Fe2Co3Pt3 in P4mm, -1% uniaxial strain along [100] by GGA-PBEsol -> mean density of states in a window of roughly ±0.2 eV centred on E$_{F}$ 0.824 states/eV per atom, spin polarisation near the Fermi level -35.18 %, largest local spin magnetic moment μ$_{spin}$ 2.896 Bohr magnetons, strain energy 0.696 meV/atom, uniaxial normal stress (compression negative) -1.835 GPa
AuAgTe4 in P2/c, -0.75% uniaxial strain along [010] by GGA-PBEsol (remark: without LO-TO splitting) -> highest Γ-point phonon frequency 168 1/cm [expt.: unstrained AuAgTe4 (P2/c): highest zone-centre phonon 158 cm⁻¹ (300 K, polarized Raman)]
Ta2Mo2S5Se3 in Pm by PBE+D3(BJ) -> mean atomic volume 19.0 Å³/atom
Ge3SSe2 in Immm by PET-OMat-S (machine-learned potential) -> formation energy -0.20 eV atom⁻¹
α-Mg, pressure: 3 GPa by revTPSS -> average Fermi velocity 9.793 10⁵ m/s
zinc-blende Si$_{0.5}$Ge$_{0.5}$ in F$\bar{4}$3m by PW91 -> mean atomic volume 22.4 Å³/atom
tetragonal ordered Cd$_{0.2}$Zn$_{0.8}$Se in I$\bar{4}$m2, -2% isotropic strain within the (100) plane by GGA-PBEsol -> c 28.21 Å, calculated density 5.562 g/cm^3, average nearest-neighbor distance 2.441 Å, shortest Se–X distance (X in the first shell) 2.418 Å, maximum distance from Se to its first-shell neighbors 2.596 Å, strain along the (100) plane normal 1.750 %
monoclinic TaW$_{6}$ in C2/m, -2.4% isotropic strain within the (001) plane by r²SCAN -> mean atomic volume 15.7 Å³/atom